Simulation summary

According to r²SCAN, InRb2CsBrCl3 [Pm] has a theoretical density of 3.273 g cm⁻³, an average nearest-neighbour interatomic distance of 3.235 angstrom, an a of 8.216 angstrom, a b lattice parameter of 4.765 angstrom, a c lattice constant of 8.299 angstrom and a lattice angle β of the conventional cell of 109.2 deg. At the PBEsol level, GaAl4As5 [Imm2] shows a V/N of 22.8 Å³ per atom. At the r²SCAN level, IrZn2 [P-62m] shows a V/N of 14.3 Å³ per atom. According to evGW0@r²SCAN, carbon [Fd-3m] ([001], [110] shear strain component = +3.38%) has a computed Eg (direct) of 7.051 eV. When unstrained C (diamond, Fd-3m) is measured, the smallest direct gap is 7.3 eV (Γ25'v to Γ15c). According to optB88-vdW, W3V2N5 [P-6m2] has a density of electronic states g(E) within roughly 0.2 eV on either side of the Fermi level of 0.448 states/eV per atom. At the GW (G₀W₀@r²SCAN) level, GaBP2 [R3m] (+1% equibiaxial strain in (0001)) shows a computed Eg (direct) of 2.037 eV. At the BEEF-vdW level, In2CoSc3 [P4/mmm] (remark: without LO-TO splitting) shows a maximum zone-center phonon frequency (no LO-TO splitting) of 259 cm⁻¹. According to PET-OMat-S (machine-learned potential), Zr4MgSn [I422] has a formation energy of -0.11 eV atom⁻¹. According to HSE06, NaCP [Cc] has a harmonic mean of the directional hole effective masses of 3.113 mₑ. According to PBEsol, indium vanadate-III (-1.5% equibiaxial strain in (100)) (remark: without LO-TO splitting) has a maximum zone-center phonon frequency (no LO-TO splitting) of 932 cm⁻¹. Experiment gives unstrained InVO4 (Cmcm) a highest zone-centre phonon of 918 cm⁻¹ (Raman). At the PBEsol level, MgLi2Br2Cl2 [Cmmm] shows a total (electronic + ionic) dielectric constant of 11.5. According to PBEsol, Nb5W [C2/m] has a computed band gap of 0.00 eV. According to MGGAC, epsilon-titanium monoxide (-2.4% equibiaxial strain in (10-10)) has a density of electronic states g(E) within roughly 0.2 eV on either side of the Fermi level of 0.088 states/eV per atom. According to PBEsol, SrIrGe2 [R-3m] has a C13 of 50.67 GPa, a C33 of 90.74 GPa, a C44 of 45.74 GPa, a ħω_p (directional average) of 3.896 eV, an unscreened plasma energy in the basal plane of 4.551 eV and a Drude plasma energy ħω_p along the c axis of 2.025 eV. At the PBEsol level, Ag2YLaTe4 [P21] shows a speed of sound (longitudinal, polycrystalline) of 3.216 km/s, a polycrystalline shear wave velocity of 1.702 km/s and a Debye temperature from elastic constants of 182.9 K. At the HSE06 level, Ga3AgAs2Te2 [P-4m2] shows a computed Eg (direct) of 0.725 eV.